Computed values

compound	symmetry	system	functional	result	measured
β-NbPt<sub>3</sub>	-	at 15 GPa	r²SCAN	atomic volume 14.9 Å³/atom	NbPt3 (P21/m) at ambient pressure: volume = 15.35 Å³/atom (diffraction)
Cs<sub>2</sub>LaYO<sub>4</sub>	P2/m, No. 10	-	revTPSS	directional harmonic mean hole mass ⟨1/m<sub>h</sub>*⟩⁻¹ 1.065 mₑ; median optical transition energy 8.570 eV	-
CrMnPt<sub>6</sub>	P4/mmm, No. 123	-	WC	magnetic moment per atom 0.85 μB/atom	-
Ba<sub>3</sub>IrO<sub>6</sub>	C2/m, No. 12	+2.4% biaxial strain parallel to (010)	PBEsol0	magnetic moment per atom 0.30 μB/atom	-